At the PBEsol level, the (10-10) surface plane of KAgBr2 in P-3m1 (slab thickness = 7.3 Å) shows a calculated Eg (direct) of 2.341 eV. Experiment gives undoped LiTaO3 (R3c) a band gap of 4.8 eV. At the HSE06@PBE level, a N dopant on an O site (N_O) in LiNbO3-type LiTaO3 (doped with 8.33% nitrogen) shows a calculated max. energy gap near EF of 1.973 eV, a calculated HOMO-LUMO energy gap ΔEHL of 1.498 eV, a total magnetization of the cell of 1 μ_B and a maximum local spin moment of 0.267 μ_B. According to PBEsol, YSc2InN4 in R3m (biaxially strained by -2.4% in the (0001) plane) has a length of lattice vector a of 3.203 Å and a lattice parameter c of 32.00 Å. According to PBEsol, TaSi4C5 in P3m1 has a length of lattice vector a of 3.134 Å and a lattice parameter c of 13.06 Å. According to PBE, a sheet of Mo2TeS3 has a mean nearest-neighbour (NN) spacing of 2.464 Å, a geometric thickness (center to center of the outermost atoms) of 3.899 Å, a length of lattice vector a of 6.508 Å, a lattice parameter b of 11.28 Å and a mean interatomic distance between tellurium and its 3 nearest neighbouring atoms of 2.722 Å. At the PBE level, the (0001) surface plane of Ta2NbCo9 in P-3m1 (slab thickness = 12.6 Å) shows a surface energy γ of 2.72 J/m^2. At the revTPSS level, a neutral P interstitial (P_i) in Cd2PI in P3m1 (36 atoms per supercell, pure elements as reference) (remark: doubtful: it includes the strain energy of another functional's geometry) shows an energy of formation of 1.30 eV. At the PBEsol level, Sr3Fe2O5 in Immm shows a calculated band gap Eg of 0.00 eV. Measurements on the (110) surface of InSb (F-43m) find an electron affinity of 4.59 eV (single crystal, (110) face, photoelectric threshold minus gap). At the PBEsol level, the (110) surface of zinc-blende InSb in F-43m (7.0 Å film) shows an electron affinity χ of 4.34 eV. According to r²SCAN, a neutral F interstitial (F_i) in rock-salt SnTe in Fm-3m (32-atom supercell, Te-rich conditions) (remark: doubtful: it includes the strain energy of another functional's geometry) has an energy of formation of -2.93 eV. According to PBE+rVV10L, Ge substituting for Si (next to 4 Hf and 4 Si) in C49 HfSi2 in Cmcm (12.5% Ge) has a density of states within about 0.4 eV of the Fermi energy of 0.259 states/eV per atom. At the PET-MAD-S 1.6 (machine-learned potential) level, the (100) surface of NaZn2Ga2 in I4/mmm (4.0 Å film) shows a surface energy γ of 0.71 J/m^2. Measurements on CdIn2Te4 (I-4) find a volume of 34.10 Å³/atom (diffraction). At the PBEsol+D3(BJ) level, defect chalcopyrite CdIn2Te4 in I-4 shows a volume of 32.4 Å3/atom. According to HSE06@PBE, Ga2Ge2O7 in C2/c has a calculated band gap Eg of 4.29 eV. At the PBE level, Sc2VN3 in P-3m1 shows a density of states within about 0.2 eV of the Fermi energy of 0.294 states/eV per atom, a Hill shear modulus of 170.8 GPa, an E_Hill of 411.9 GPa, a c11 of 455.6 GPa, a c12 of 124.4 GPa and a c13 of 115.5 GPa. In experiments on GeO2 (P3221), the formation enthalpy is -131.7 kcal/mol, or -1.904 eV/atom (quartz type). According to PBE, alpha-quartz GeO2 in P3221 has a ΔHf of -1.60 eV per atom.